Simulation summary

With the study of adsorption in HSE06+D4 (starting from r2SCAN's structures), we obtain for a (100) slab of La1 Li1 O8 W2 [P-1] a H adsorption energy (HSE06+D4) of 0.47 eV.

With r²SCAN, we obtain for a (11-1) slab of B2 La4 N5 [C2/m] an E_surf of 1.28 J m⁻².

Calculations on In1 Sc1 Te3 [R3m] with r2SCAN+rVV10 yield an average volume per atom of 33.6 A^3/atom.

With r²SCAN, we obtain for a neutral N vacancy in Be2 Mg1 N2 [P-3m1] (N-rich) a formation energy of 6.57 eV.

With r²SCAN, we obtain for Ga1 Li1 Po2 [I-42d] a degree of elongation of the equilibrium particle shape of 1.09, a flatness of the crystal's equilibrium form of 1, a largest {hkl} Wulff area fraction of 46.9 %, an average surface energy of the equilibrium crystal shape of 0.28 J m⁻² and a degree of sphericity of the equilibrium crystal habit of 0.93.

With r²SCAN, we obtain for Sb1 Ta1 Ti1 [I4/mmm] a total magnetic moment per atom of 0.00 μ_B/atom.

With RPBE, we obtain for a (001) slab of Cu2 Ti1 [Cmcm] a RPBE adsorption energy of H of -0.082 eV, a CO adsorption energy using the revised PBE functional of Hammer, Hansen and Nørskov of -1.14 eV and an energy of adsorption of H minus that of CO using the Hammer–Hansen–Nørskov revised PBE (RPBE) functional of 1.06 eV.

With r2SCAN+U, we obtain for Cr1 Fe1 O3 [R-3] a calculated smallest direct gap of 1.76 eV. As measured, Cr1 Fe1 O3 (alloy, R-3c) has a band gap of 1.67 eV (diffuse reflectance at room temperature).

Calculations on zinc blende GaAs [F-43m] with r²SCAN yield a total magnetic moment per atom of 0.00 μ_B/atom.

Calculations on Al1 Au1 La1 [Pnma] with r²SCAN yield a formation energy from the elements of -0.80 eV per atom.

With r2SCAN+U, we obtain for Cr8 Ni1 O48 Sc7 Te8 [P-1] a shear modulus of 91 GPa and an elastic modulus (E) of 232 GPa.

With HSE, we obtain for Ba4 Mo3 O10 [Cmce] (no spin) a calculated band gap E_g of 0.13 eV.

Calculations on Ce4 Sb2 Sn1 [I-42d] with r2SCAN+rVV10 yield a formation energy from the elements of -1.07 eV per atom.

Calculations on Ca16 O32 Pt1 Si7 [P1] with HSE yield a calculated band gap E_g of 2.31 eV.

With HSEsol, we obtain for Be15 Hg17 Te32 [I-4] (no spin) an average volume per atom of 27.5 A^3/atom.

With r2SCAN+U, we obtain for a (110) slab of F8 K2 Mn3 [C2/m] an E_surf of 0.39 J m⁻².

Calculations on a substitutional N impurity at the O site in O6 Sc1 Y3 [Ia-3] with the study of a defect (r2SCAN, along one configuration coordinate) yield a total Huang-Rhys (HR) factor of the defect centre of 17.4 and a room-temperature spectral width of the acceptor emission of 0.607 eV.

Calculations on wurtzite CdSe (atoms: as cut) with DD-RSH-CAM yield a calculated electronic band gap from the dielectric-dependent range-separated hybrid DD-RSH-CAM of 2.06 eV. Experiment gives it a band gap of 1.7 eV (bulk).

Calculations on a (111) slab of trirutile CuTa2O6 with r²SCAN (remark: may be polar) yield an E_surf of 1.11 J m⁻².

Calculations on MgB2C2 [Ibam] with r²SCAN yield a bulk elastic modulus of 156 GPa.

Calculations on chalcopyrite LiGaTe2 [I-42d] with HSE yield a calculated smallest direct gap of 2.57 eV, a calculated band gap in the presence of spin-orbit coupling of 2.22 eV, a mass density of 4.59 g/cm3 and a signed distance to the hull of all other phases (positive above) of -36 meV per atom. Experiment gives it a band gap of 2.31 eV (chalcopyrite).

Calculations on Nd2Ni12P7 [P-6] with GGA-PBEsol yield a mass density of 7.76 g/cm3, a signed distance to the hull of all other phases (positive above) of 2 meV per atom and a density of states at the Fermi level of 0.49 per eV per atom.

With r²SCAN, we obtain for Ge1 Sc4 Se3 [I4/mmm] a formation energy from the elements of -1.66 eV per atom.

Calculations on Zr4PbC2 [Cmcm] with r²SCAN yield a mass density of 8.02 g/cm3, a signed distance to the hull of all other phases (positive above) of 91 meV per atom, a cohesive energy E_c of 6.53 eV per atom and a density of states at the Fermi level of 0.38 per eV per atom.